Calculated properties

Compound & Space group & Case & Functional & Remark & Computed bandgap energy [eV] & experiment \\
\hline
tetragonal perovskite CsSrCl$_3$ & - & - & ωB97X & - & 11.02 & - \\
tetragonal AlNbO$_4$ & I4$_1$md & - & HSE06 hybrid DFT & - & 3.76 & - \\
TiF & R-3m & +1% biaxial strain in the (0001) plane & HSE06+D3(BJ) & - & 0.00 & - \\
cubic HfNbF$_6$ & Fm$\bar{3}$m & - & WC & doubtful: a missing or small moment may come from starting with too little spin, or none & 0.00 & - \\
monoclinic LiSnBr$_3$ & P2$_1$/m & - & DFT-LDA & - & 2.33 & - \\
monoclinic K$_2$NaInBr$_4$ & P2/m & - & HSE06 hybrid DFT & - & 3.74 & - \\
rhombohedral Ba$_3$Lu$_4$O$_9$ & R$\bar{3}$ & - & DD-r²SCANH & - & 6.02 & Ba3Lu4O9 (R3): band gap 5.64 eV (powder, diffuse reflectance) \\
orthorhombic Ta$_3$GaC & Cmcm & - & HSE06 hybrid DFT & - & 0.00 & - \\
ScHf2N & Cmmm & on the lattice of ScTi2N & HSE06 hybrid DFT & - & 0.00 & - \\
monoclinic RbTlS$_5$ & Cm & - & DD-PBE0 & - & 2.83 & - \\
monoclinic ordered MgS$_{0.6}$Se$_{0.4}$ & Cm & (001) plane strained biaxially by +2.4% & HSE06 hybrid DFT & - & 3.85 & - \\
trigonal In$_2$Al$_4$AsSb$_5$ & P3m1 & in the unit cell of Ga$_2$Al$_4$AsSb$_5$ & r²SCAN+SOC & doubtful: the gap is so narrow that the bands may be crossed or inverted & 0.08 & - \\
orthorhombic Ti$_2$VMoN$_2$ & Imm2 & - & HISS & - & 0.00 & - \\
orthorhombic AlS & Pnnm & - & HSE06 hybrid DFT & - & 2.68 & - \\
orthorhombic Ba$_6$Na$_2$CdIn$_3$ & Immm & - & HISS & - & 0.00 & - \\
orthorhombic Hf$_2$ZrGa$_3$ & Cmmm & (001) plane strained biaxially by +2.25% & WC & - & 0.00 & - \\
rhombohedral Be$_2$Zn$_3$SSe$_4$ & R3m & - & r²SCAN0 & - & 4.11 & - \\
ZrTi5C6 & P-3m1 & - & HSE06 hybrid DFT & - & 0.00 & - \\
rhombohedral Y$_2$Ga$_2$AlN$_5$ & R$\bar{3}$m & - & evGW0@r²SCAN & - & 1.74 & - \\
tetragonal LiGaS$_2$ & P$\bar{4}$m2 & - & r2SCAN meta-GGA & - & 2.74 & LiGaS2 (Pna21): optical gap 4.02 eV (at 80 K, from a Tauc plot of absorption, on a single crystal) \\
orthorhombic GeH$_3$Cl & Cmc2$_1$ & under an applied pressure of 1.5 GPa & HISS & - & 6.64 & - \\
tetragonal Ta$_8$Hg & I4/mmm & - & HSE06 hybrid DFT & - & 0.00 & - \\
Ni6GaAs & P4/mmm & - & HSE12s & - & 0.00 & - \\
monoclinic Cd$_2$TiO$_4$ & C2/m & - & r²SCAN+rVV10 & - & 2.44 & - \\
AlBN2 & Pm & +2% uniaxial strain along [100] & RS-DDH & - & 3.38 & - \\
rhombohedral Ba$_2$BN$_2$I & R$\bar{3}$m & - & HSE06 hybrid DFT & - & 3.28 & - \\
orthorhombic MgInSc$_2$Ni & Cmcm & - & BLYP & - & 0.00 & - \\
trigonal Al$_3$PAs$_2$ & P3m1 & (0001) plane strained biaxially by +2.4% & DD-r²SCANH & - & 2.19 & - \\
hexagonal Ca$_3$BAsO$_3$ & P6$_3$/mmc & - & HSEsol & - & 2.94 & - \\
rhombohedral Zr$_2$CrZn$_3$ & R$\bar{3}$m & - & DFT (PBEsol) & - & 0.00 & - \\
tetragonal Ir$_4$Pt$_2$NiRhAl$_4$ & I4mm & - & HSE06 hybrid DFT & - & 0.00 & - \\
monoclinic AgAuS$_2$ & C2/m & [100] axis strained uniaxially by +1% & r²SCAN-L & - & 0.00 & - \\